{"formula": "Mn3GeC", "sg": "I4/mcm", "xc": "r²SCAN", "width of the hyperbolic range of photon energy [eV]": 0.00, "chroma C*": 7, "lightness L*": 76.9, "redness a*": 1, "yellowness b*": 7, "least plasma energy over polarisations [eV]": 1.90}
{"formula": "L10 NiPt", "case": "(101) slab", "xc": "r²SCAN", "surface energy [J/m²]": 1.77}
{"formula": "C49 zirconium disilicide", "case": "(130) slab", "xc": "r²SCAN", "surface energy [J/m²]": 1.55}
{"formula": "BaLaCuTe3", "sg": "No. 62", "xc": "phonons at Γ and the response to a field (r2SCAN+rVV10)", "static permittivity, as AMSET was given it": 14.5, "polar phonon's effective energy [meV]": 17}
{"formula": "Ag2PtF6", "sg": "P-31m", "xc": "r²SCAN", "formation energy [eV per atom]": -1.45}
{"formula": "ordered Mg0.8Cd0.2Te", "sg": "No. 82", "case": "temperature: 300", "xc": "Boltzmann equation in r2SCAN+rVV10", "mean lattice thermal conductivity in r2SCAN with dispersion forces at 300 K [W/(m K)]": 5.81, "lattice thermal conductivity in its worst direction at 300 K by the Boltzmann equation in r2SCAN [W/(m K)]": 5.50, "ratio of the best direction's lattice thermal conductivity to the worst's at 300 K by the Boltzmann equation in r2SCAN": 1.08, "mean width of the phonons, as a share of their frequency, at 300 K by the Boltzmann equation in r2SCAN [%]": 1.10, "share of the lattice thermal conductivity that is tunnelling between modes at 300 K by the Boltzmann equation in r2SCAN [%]": 1.00}
{"formula": "Pr5Pd2Bi", "sg": "No. 140", "xc": "r2SCAN+rVV10", "width of the hyperbolic range of photon energy [eV]": 0.00, "chroma C*": 6, "lightness L*": 71, "redness a*": 5, "yellowness b*": 3, "least plasma energy over polarisations [eV]": 1.81}
{"formula": "crednerite CuMnO2", "xc": "r²SCAN", "formation energy [eV per atom]": -1.53}
{"formula": "Bi2MgTe4", "sg": "R-3m", "xc": "derived from AMSET without the carriers' screening of phonons (r2SCAN's bands fitted to HSE06's, with spin-orbit coupling), and from the phonons' Boltzmann equation (r2SCAN+rVV10)", "peak figure of merit with electrons at 900 K for the lattice scaled from 300 K": 0.58}
{"formula": "SrIr2O6", "sg": "No. 162", "xc": "r²SCAN", "remark": "the magnetic order is undecided", "largest atomic moment [μB]": 0.72, "magnetisation [T]": 0.00}
{"formula": "AgMg2AlS4", "sg": "No. 121", "xc": "HSE06", "calculated least direct gap [eV]": 3.78}
{"formula": "Sc3RuB7", "sg": "Cmcm", "xc": "r²SCAN", "volume [Å³ per atom]": 10.2}
{"formula": "MgZn4O5", "sg": "P3m1", "xc": "Boltzmann equation in the hybrid HSE06", "ratio of the best direction's lattice thermal conductivity to the worst's at 300 K by the Boltzmann equation in HSE06": 1.87, "lattice thermal conductivity in its worst direction at 300 K by the Boltzmann equation in HSE06 [W/(m K)]": 21.89, "mean width of the phonons, as a share of their frequency, at 300 K by the Boltzmann equation in HSE06 [%]": 0.88, "mean lattice thermal conductivity in HSE06 at 300 K [W/(m K)]": 34.55}
{"formula": "Sc2SiS", "sg": "I41/amd", "xc": "r2SCAN+rVV10", "shear modulus [GPa]": 59, "Young's modulus [GPa]": 146}
{"formula": "Ca2AlSi3", "sg": "No. 44", "xc": "r²SCAN", "formation energy [eV per atom]": -0.42}
{"formula": "Ti3Mo3B4", "sg": "Amm2", "case": "(120) surface", "xc": "r²SCAN", "surface energy [J/m²]": 3.27}
{"formula": "PdTe2 (palladium ditelluride)", "sg": "No. 164", "xc": "rev-vdW-DF2", "magnetic moment [μB per atom]": 0.00}
{"formula": "SrLaMnNbO6", "sg": "No. 7", "xc": "r2SCAN+U", "density [g/cm³]": 5.90, "energy above competing phases [meV/atom]": -18}
{"formula": "CeOBr2", "sg": "P63/mmc", "xc": "AMSET without the carriers' screening of phonons (r2SCAN's bands fitted to HSE06's, with spin-orbit coupling)", "mobility of electrons at 600 K by AMSET [cm²/(V s)]": 0.0, "peak power factor with electrons at 600 K by AMSET [μW/(cm K²)]": 0.5, "Seebeck coefficient with 10¹⁹ electrons per cm³ at 600 K by AMSET [μV/K]": -721, "peak figure of merit with electrons at 600 K for an assumed lattice": 0.03, "mobility of electrons at 600 K by AMSET along the second-best axis [cm²/(V s)]": 0.0, "rate at which polar phonons scatter electrons in the pure crystal at 600 K [per ps]": 730.6}
{"formula": "BeSnAsP", "sg": "No. 24", "xc": "r²SCAN", "density [g/cm³]": 4.61, "energy above competing phases [meV/atom]": 8, "cohesive energy [eV/atom]": 3.60}
{"formula": "AgAlTe2", "sg": "I-42d", "xc": "HSE06+D3", "calculated least direct gap [eV]": 2.31, "density [g/cm³]": 5.54, "energy above competing phases [meV/atom]": -28, "lab value": "band gap = 2.3 eV"}
{"formula": "Cu2ZnSi", "sg": "Fm-3m", "xc": "Meep, on r2SCAN", "wire-grid extinction ratio at 365 nm [dB]": 26.4, "wire-grid transmittance at 365 nm [%]": 76}
{"formula": "Ti3SiN2", "sg": "No. 194", "xc": "PBEsol", "density [g/cm³]": 4.98, "energy above competing phases [meV/atom]": 12, "states at Fermi level [per eV per atom]": 0.38}
{"formula": "BaHfSi3O9", "sg": "No. 188", "xc": "r²SCAN", "volume [Å³ per atom]": 14.2, "lab value": "volume = 14.20 Å³/atom (diffraction)"}
{"formula": "ZnAu2O4", "sg": "No. 141", "case": "(001) slab", "xc": "r2SCAN+U", "ionization energy [eV]": 6.51}
{"formula": "Cu2MgSiSeS3", "sg": "No. 8", "case": "(001) slab", "xc": "r²SCAN", "remark": "may be polar", "surface energy [J/m²]": 1.09}
{"formula": "perovskite praseodymium scandate", "xc": "a thermal average over PBEsol's bands (fitted to HSE06's)", "electrons' conductivity mass on HSE06's bands [mₑ]": 1.704}
{"formula": "In4(P2S6)3", "sg": "No. 14", "xc": "phonons at Γ and the response to a field (r2SCAN+rVV10)", "static permittivity, as AMSET was given it": 10.0, "polar phonon's effective energy [meV]": 26}
{"formula": "Ca3LaTe4", "sg": "Pm-3m", "case": "pH: 7", "xc": "a Pourbaix diagram (r2SCAN, with tabulated energies of ions and oxides)", "driving force to decompose in water at pH 7 and 1.23 V [eV per atom]": 4.10, "share of its atoms other than O and H that dissolve or leave as gas at pH 7 and 1.23 V [%]": 81, "volume of the solids with oxygen that it turns into at pH 7 and 1.23 V, over its own": 0.3}
{"formula": "Sr2MgH6", "sg": "P-3", "xc": "r2SCAN+rVV10", "formation energy [eV per atom]": -0.57}
{"formula": "Sr2CaO3", "sg": "No. 70", "xc": "r²SCAN", "lattice thermal conductivity along a at 300 K by the Boltzmann equation in r2SCAN [W/(m K)]": 6.25, "lattice thermal conductivity along b at 300 K by the Boltzmann equation in r2SCAN [W/(m K)]": 6.66, "lattice thermal conductivity along c at 300 K by the Boltzmann equation in r2SCAN [W/(m K)]": 5.66, "free path beyond which half of the heat is carried at 300 K by the Boltzmann equation in r2SCAN [nm]": 78.6, "mean lattice thermal conductivity with one isotope of each element at 300 K by the Boltzmann equation in r2SCAN [W/(m K)]": 6.20, "share of the heat-carrying phonons' scattering that is by four-phonon collisions at 300 K by the Boltzmann equation in r2SCAN [%]": 6.6}
{"formula": "ZrCuSn2", "sg": "No. 129", "xc": "r²SCAN", "shear modulus [GPa]": 48, "Young's modulus [GPa]": 123}